DFT results

crystal & space group & system & method & remark & result & observed \\
\hline
O$_{12}$Y$_4$Zr$_3$ & P$\bar{1}$ & - & r²SCAN & - & rigidity modulus 81 GPa; Young's modulus 210 GPa & - \\
Ni$_2$O$_5$Sc$_2$ & P$\bar{1}$ & - & r2SCAN+U & - & magnetization M 0.0 μ_B/atom & - \\
Lu$_8$O$_{11}$ & P2$_1$2$_1$2$_1$ & without spin polarization & r²SCAN & - & volume 15 Å3/atom & - \\
cavoite (CaO$_7$V$_3$) & - & - & r2SCAN+U & the magnetic order is undecided & magnetization M 0.0 μ_B/atom & - \\
KO$_{24}$Sr$_7$Ta$_2$V$_6$ & R$\bar{3}$m & double counting: following, bands: r2scan, kelvin: 600 & r2SCAN+DMFT at 600 K & - & magnetic-ion character at the poorer band edge in DMFT, set to 0 if gapless or if a wide band determines the gap 0.00 % & - \\
HfMn$_2$Ti$_4$ & R$\bar{3}$m & (10$\bar{1}$4) surface & r²SCAN & - & surface energy 1.8 J m⁻² & - \\
PbTiO3 & R-3 & - & r2SCAN+U+rVV10 & - & enthalpy of formation -2.5 eV/atom & PbTiO3 (macedonite, P4mm): formation enthalpy = -1198.7 kJ/mol (298.15 K) \\
Ni$_2$O$_4$Zr & P4/mmm & - & r2SCAN+U & - & calculated electronic band gap 1.9 eV & - \\
Cu$_2$O$_6$Ru & P$\bar{1}$ & - & r²SCAN & - & ρ 3.93 g/cm^3; E$_{hull}$ (compound itself excluded from the hull) 101 meV per atom; cohesive energy of the solid 4.12 eV/atom & - \\
Ba2ZnZrS5 & Cmcm & - & r²SCAN & - & calculated electronic band gap 1.0 eV & - \\
LiMnAs & F-43m & - & r2SCAN+rVV10 & - & largest atomic magnetic moment 4.14 μB; saturation magnetisation μ_0M_s 0.00 T; magnetic energy difference ΔE = E$_{other}$ − E$_{FM}$ (lowest-energy other order) -190 meV per magnetic atom & LiMnAs (P4/nmm): ordered moment = 3.72 μB (for Mn, at 1.6 K, by neutron diffraction, on a powder) \\
NaCaOsReO6 & P21 & - & HSE & - & magnetization M 0.0 μ_B/atom & - \\
Cu$_3$FS & I$\bar{4}$ & - & r2SCAN+rVV10 & - & magnetization M 0.0 μ_B/atom & - \\
BiMo2O6 & C2/c & - & r2SCAN+rVV10 & - & ρ 7.31 g/cm^3; cohesive energy of the solid 5.47 eV/atom; DOS at E$_F$ 0.316 per eV per atom & - \\
Ba$_2$MgN$_3$Sm & P2$_1$2$_1$2$_1$ & - & r²SCAN & 4f levels left out & calculated electronic band gap 1.9 eV & - \\
CaMgFeTe3 & P21/m & - & r²SCAN & the magnetic order is undecided & largest atomic magnetic moment 2.88 μB; saturation magnetisation μ_0M_s 0.18 T; absolute spin polarisation at the Fermi level 19 %; magnetic energy difference ΔE = E$_{other}$ − E$_{FM}$ (lowest-energy other order) 0.0 meV per magnetic atom & - \\
AlMnPt$_2$ & I4/mmm & (1 0 0) surface & r²SCAN & - & WF 4.8 eV & - \\
Cr$_2$Nb$_{16}$O$_{14}$TiV & P4/mmm & - & GGA-PBEsol & - & ρ 7.52 g/cm^3; E$_{hull}$ (compound itself excluded from the hull) 60 meV per atom; DOS at E$_F$ 0.49 per eV per atom & - \\
Eu3Cu2Se4 & P-3m1 & - & r²SCAN & - & volume 24 Å3/atom & - \\
AgFe$_2$Ge & P$\bar{1}$ & - & r²SCAN & the magnetic order is undecided & magnetization M 1.2 μ_B/atom & - \\
BeSnTe$_4$Tl$_2$ & I$\bar{4}$2m & (1 1 0) surface & r2SCAN+rVV10 & - & ionization potential (IP) 4.6 eV & - \\
P$_2$Ru$_2$Se & Pmn2$_1$ & - & r2SCAN+rVV10 & the magnetic order is undecided & largest atomic magnetic moment 0.45 μB; saturation magnetisation μ_0M_s 0.02 T; absolute spin polarisation at the Fermi level 23 % & - \\
Fr$_2$HSb & Cmcm & - & HSE & - & calculated electronic band gap 1.0 eV & - \\
Cu$_5$FO$_4$ & P2$_1$/m & - & r2SCAN+rVV10 & - & ρ 5.46 g/cm^3; E$_{hull}$ (compound itself excluded from the hull) 52 meV per atom; cohesive energy of the solid 4.16 eV/atom; DOS at E$_F$ 0.09 per eV per atom & - \\